Calculated properties

crystal  symmetry  method  cell volume per atom [Å3/atom]  expt.
δ-TiCu  P4/mmm  GGA-PBEsol  13.7  volume 14.08 Å³/atom (diffraction)